Computed values

Compound & Symmetry & System & Theory & Remark & Result & lab value \\
\hline
CuCa4 & Cmcm, orthorhombic & - & DFT-PBEsol & - & total magnetic moment per atom 0.00 μB/atom & - \\
ZnCd3O4 & Pmn2_1, orthorhombic & - & DFT-r2SCAN & - & total magnetic moment per atom 0.00 μB/atom & - \\
BaSbO2Cl & Cmcm & - & r²SCANh & - & total (electronic + ionic) dielectric constant 10.1 & - \\
monoclinic zinc diarsenide & - & - & DFT-r2SCAN & - & mean atomic volume 23.3 Å3/atom & volume = 23.29 Å³/atom (diffraction) \\
GaBe2CuTe4 & I-42m, tetragonal & - & r²SCAN+rVV10 & - & r2SCAN-BTE phonon thermal conductivity at 300 K, maximised over all directions 22.59 W/m-K; relative increase in κ_ph at T = 300 K with all elements monoisotopic (r²SCAN including dispersion forces) 6.4 % & - \\
(110) Be2CdMgSe4 surface & I-42m, tetragonal & - & r²SCAN+rVV10 & - & surface energy 0.57 J m⁻² & - \\
AlInZn3O6 & R3m, rhombohedral & - & DFT-r2SCAN & - & lattice thermal conductivity κ_a at 300 K from r2SCAN BTE calculations 30.56 W/m-K; b-axis lattice thermal conductivity at 300 K from the Boltzmann transport equation with r2SCAN 30.56 W/m-K; κ_L,c(300 K) from DFT (r2SCAN) + phonon BTE 15.00 W/m-K; Λ_50 at 300 K (phonon BTE, r2SCAN) 128.8 nm; isotopically pure average lattice thermal conductivity at 300 K (r2SCAN, BTE) 26.57 W/m-K; four-phonon (4ph) share of scattering among the phonons responsible for heat transport at 300 K from the Peierls–Boltzmann equation in r2SCAN 7.3 % & - \\
(121) BeCd4Se5 surface & I-4, tetragonal & - & r²SCAN+rVV10 & may be polar & surface energy 0.67 J m⁻² & - \\
(10-14) VTaC2 surface & R-3m, rhombohedral & - & DFT-r2SCAN & - & surface energy 1.52 J m⁻² & - \\
TiScSb & P4/nmm, tetragonal & - & DFT-r2SCAN & - & bulk elastic modulus 95 GPa & - \\
(11-1) SnSi2O6 surface & C2/c, monoclinic & - & DFT-r2SCAN & - & surface energy 1.13 J m⁻² & - \\
Mg3BaGeN4 & P-1, triclinic & - & DFT-HSE06 & - & calculated VBM–CBM gap 3.65 eV & - \\
V2Al4O9 & P-3c1, trigonal & - & harmonic phonons in HSE06 (with PBEsol+U's Born charges) & - & HSE06-calculated single-axis √⟨u²⟩ of V at T = 298 K 0.055 Å; centroid of the V partial vibrational density of states (VDOS) in HSE06 317 1/cm & - \\
(0001) SnZnY surface & P6_3/mmc, hexagonal & - & r²SCAN+rVV10 & - & work function Φ 2.27 eV & - \\
V3Si2O8 & Cmce & - & Boltzmann equation in r²SCAN+U+rVV10 & - & proportion of κ_lat due to intermode phonon tunnelling at 300 K (Boltzmann transport, r²SCAN+U) 4.00 %; average phonon linewidth-to-frequency ratio at 300 K from the Boltzmann transport equation with r2SCAN+U 0.90 % & - \\
ZnSc2N & Cmcm, orthorhombic & element: Zn & r²SCAN, harmonic & - & 1D u_rms(Zn) at 298 K (r2SCAN) 0.099 Å & - \\